First-principles data

Within r2SCAN+rVV10, CsICl2 (#123) is found to have a formation energy of -1.31 eV/atom. Experimentally, CsICl2 (R-3m) has a formation enthalpy of -511 kJ/mol (powder, reaction calorimetry with aqueous silver nitrate).

Within vdW-DF-cx, NaCu2TaSe4 (#121) is found to have a formation energy of -0.52 eV/atom.

MgGaAlO4 (#74) was studied in HSE06 hybrid DFT, where its calculated smallest direct band-gap energy Eg,dir equals 5.30 eV.

Cs2AuTaS4 (#70) was studied in HSEsol, where its magnetic moment per atom equals 0.00 Bohr magnetons per atom.

BrClO4 (#4) was studied in r2SCAN+D4, where its magnetic moment per atom equals 0.00 Bohr magnetons per atom.

wurtz-stannite Li2CdGeO4 was studied in r2SCAN meta-GGA, where its calculated density equals 4.70 g/cm3, its formation energy with respect to competing phases equals -23 meV per atom and its cohesive energy (E_coh) equals 4.37 eV/atom.

cubic Laves phase CaNi2 was studied in GGA-PBEsol, where its average volume per atom equals 14.7 Å³ per atom.

Mn2OCl2 (#139) was studied in r2SCAN+U+rVV10, where its magnetic moment per atom equals 0.00 Bohr magnetons per atom.

Within r2SCAN+rVV10, tetragonal perovskite PbVO3 is found to have a calculated density of 7.71 g/cm3, a formation energy with respect to competing phases of 18 meV per atom and a cohesive energy (E_coh) of 5.49 eV/atom.

Within r2SCAN meta-GGA, Be4BN (I41/amd) is found to have a formation energy of -0.34 eV/atom.

KLu(SO4)2 (#148) was studied in r2SCAN meta-GGA, where its magnetic moment per atom equals 0.00 Bohr magnetons per atom.

K3NaO2 (#72) was studied in HSE06 hybrid DFT, where its calculated smallest direct band-gap energy Eg,dir equals 3.14 eV, its calculated density equals 2.41 g/cm3 and its formation energy with respect to competing phases equals 37 meV per atom.

KGaO2 (#46) was studied in HSE06 hybrid DFT, where its calculated smallest direct band-gap energy Eg,dir equals 4.67 eV.

Within r2SCAN meta-GGA, Mn10Ir16P3 (#139) is found to have an average volume per atom of 13.8 Å³ per atom.

Within r2SCAN meta-GGA, PdPtSi (#119) is found to have a magnetic moment per atom of 0.00 Bohr magnetons per atom.

Within r2SCAN meta-GGA, Sr3Cu5O10 (P-1) is found to have a calculated density of 4.96 g/cm3, a formation energy with respect to competing phases of 9 meV per atom, a cohesive energy (E_coh) of 4.52 eV/atom and a N(EF) of 0.10 per eV per atom.

MgPd2Bi (#225) was studied in GGA-PBE, where its magnetic moment per atom equals 0.00 Bohr magnetons per atom.

Within r2SCANh, PbS2O6 (R-3) is found to have a calculated smallest direct band-gap energy Eg,dir of 5.55 eV, a bandgap calculated with spin–orbit coupling (SOC) of 4.46 eV, a calculated density of 3.92 g/cm3 and a formation energy with respect to competing phases of 63 meV per atom.

BiMn7O12 (Cm) was studied in r2SCAN+U, where its maximum on-site magnetic moment equals 3.47 μ_B, its spontaneous magnetization equals 1.55 T, its absolute DOS spin polarization at EF equals 100 % and its energy of the lowest non-ferromagnetic order relative to the ferromagnetic state equals 19 meV per magnetic atom.

Th2B2C3 (#58) was studied in r2SCAN meta-GGA, where its average volume per atom equals 13.7 Å³ per atom.

ThSnI6 (P-31c) was studied in r2SCAN+rVV10, where its calculated electronic band gap equals 2.75 eV.

Within r2SCAN meta-GGA, TiMo2Sn (#40) (spin-unpolarized) is found to have a shear modulus μ of 90 GPa and a tensile modulus of 235 GPa.

Within HSE06 hybrid DFT, Ag2HgSI2 (#36) is found to have a calculated smallest direct band-gap energy Eg,dir of 2.44 eV.

Mn4Pt3Sb4 (#215) was studied in GGA-PBE, where its magnetic moment per atom equals 1.44 Bohr magnetons per atom.

Within HSEsol, NaCa2InS4 (#65) is found to have a calculated electronic band gap of 2.50 eV.

Within r2SCAN meta-GGA, Y2ScRhSe6 (#14) is found to have a bulk elastic modulus of 76 GPa.

BaLaFeO3 (R-3m) was studied in r2SCAN+U, where its maximum on-site magnetic moment equals 2.92 μ_B, its spontaneous magnetization equals 0.00 T and its energy of the lowest non-ferromagnetic order relative to the ferromagnetic state equals -212.2 meV per magnetic atom.

Within GGA-PBE, Rh2NbAl (Fm-3m) is found to have a formation energy of -0.64 eV/atom.

Within r2SCAN+rVV10, CsBaCl3 (#62) is found to have a formation energy with respect to competing phases of 32 meV per atom.

Within r2SCAN meta-GGA, Fe2BeSi (#129) is found to have a calculated density of 6.20 g/cm3, a formation energy with respect to competing phases of 60 meV per atom, a cohesive energy (E_coh) of 4.63 eV/atom and a N(EF) of 0.43 per eV per atom.

Within PBEsol, Reuss's bound at 300 K, RbNa2HoBr6 (#5) is found to have a bulk modulus in the Reuss approximation at 300 K calculated with the PBEsol functional of 7.9 GPa.

Within GGA-PBE, Cs2LaIO6 (Fm-3m) is found to have a calculated density of 6.14 g/cm3, a formation energy with respect to competing phases of 4 meV per atom and a cohesive energy (E_coh) of 4.13 eV/atom.